Calculations on ZrPtZnIn (Imm2) with r2SCAN+D3(BJ)-ATM yield a calculated energy gap of 0.0 eV.
With rVV10, we obtain for rhombohedral SiBr₃ (R3̄, #148) (at 4 GPa) a calculated energy gap of 3.4 eV.
Calculations on orthorhombic SnIn₃AgAu (Pmm2, #25) with HISS yield a calculated energy gap of 0.0 eV.
With M05, we obtain for rhombohedral AlCdPSe (R3m, #160) (on the lattice of ZnAlPSe) a calculated energy gap of 3.6 eV.
Calculations on monoclinic ReMo₂SSe₅ (Cm, #8) (-2.4% biaxial strain in the (001) plane) with mBEEF yield a calculated energy gap of 0.0 eV.
With HISS, we obtain for hexagonal Zn₂Al₄Ca₃ (P6̄2m, #189) a calculated energy gap of 0.0 eV.
Calculations on MnP-type PtSi with HISS yield a calculated energy gap of 0.0 eV. Experiment gives it a band gap of 0 eV (B31, a metal, no gap).
Calculations on monoclinic Ni₂RhY (C2/m, #12) with optB86b-vdW yield a calculated energy gap of 0.0 eV.
With HISS, we obtain for tetragonal K₂TeBr₄I₂ (I4/m, #87) (on the lattice of Rb2TeBr4I2) a calculated energy gap of 2.7 eV.
With AK13, we obtain for cubic IrTaGe (F4̄3m, #216) a calculated energy gap of 1.1 eV. Experimentally, IrTaGe (F-43m) has a band gap of 1.64 eV (cubic half-Heusler (LiAlSi-type), ceramic, 300 K, UV-vis diffuse reflectance).
Calculations on rhombohedral Pb₂TeI₂ (R3̄m, #166) with DD-RSH-CAM yield a calculated energy gap of 2.2 eV.
Calculations on hexagonal MoCaN₂ (P6₃/mmc, #194) with AM05 yield a calculated energy gap of 0.0 eV.
With HSE, we obtain for tetragonal ScAgSe₂ (I4̄2d, #122) a calculated energy gap of 2.6 eV.
With r²SCAN, we obtain for rhombohedral AlGa₄BN₆ (R3, #146) (at 4 GPa) a calculated energy gap of 3.3 eV.
With MS2, we obtain for SrVNO2 (Ima2) a calculated energy gap of 0.0 eV.
Calculations on rhombohedral NiZnLa₂O₆ (R3̄, #148) with r2SCAN+rVV10 yield a calculated energy gap of 1.3 eV.
Calculations on tetragonal Ti₃Si₄ (I4/mmm, #139) (on the lattice of W3Si4) with HSE yield a calculated energy gap of 0.0 eV.
With HSE, we obtain for Sc2AgGa3 (Pmm2) (at 4 GPa) a calculated energy gap of 0.0 eV.
Calculations on rhombohedral ZnSe (R3m, #160) (-2% biaxial strain in the (0001) plane) with HSE yield a calculated energy gap of 2.4 eV. When unstrained ZnSe (F-43m) is measured, the band gap is 2.58 eV (298 K).
With HSE, we obtain for zinc-blende Si₀.₅Ge₀.₅ (+2.25% uniaxial strain along [110], other dimensions held) a calculated energy gap of 1.0 eV. Measurements on Si0.5Ge0.5 (alloy, amorphous) find an optical gap of 1.43 eV (film, hydrogenated a-Si,Ge:H, about 50 at.% Ge, magnetron sputtered, Tauc plot).
With LDA, we obtain for monoclinic BiInS (P2₁/m, #11) a calculated energy gap of 0.0 eV.
Calculations on orthorhombic InZn₂PdSr (Imm2, #44) with OFR2 yield a calculated energy gap of 0.0 eV.
Calculations on HfIrRhIn (I-4m2) with r2SCAN-L yield a calculated energy gap of 0.0 eV.
Calculations on monoclinic Al₄N₃P (Cm, #8) with HSE yield a calculated energy gap of 1.2 eV.
Calculations on monoclinic PbCO₂Cl (C2/m, #12) (+2% biaxial strain in the (010) plane) with vdW-DF3-opt2 yield a calculated energy gap of 2.9 eV.
Calculations on monoclinic Pt₂Au (C2/m, #12) with HSE12s yield a calculated energy gap of 0.0 eV.
Calculations on Sr6AlFeO2 (Fm-3m) (-0.5% uniaxial strain along [111]) with HSE yield a calculated energy gap of 0.0 eV.
Calculations on monoclinic Mg₆SSe₂Te₃ (Pm, #6) (-1.2% biaxial strain in the (100) plane) with GGA-PBEsol yield a calculated energy gap of 1.8 eV.
Calculations on tetragonal InAgZn (P4/nmm, #129) with HSE yield a calculated energy gap of 0.0 eV.
Calculations on trigonal BiLiH₆ (P312, #149) with HSE (remark: doubtful) yield a calculated energy gap of 0.2 eV.
Calculations on Ta4Mo (P-1) with v2-sregTM yield a calculated energy gap of 0.0 eV.
Calculations on cubic Ca₃PBr₃ (Pm3̄m, #221) with WC yield a calculated energy gap of 1.6 eV.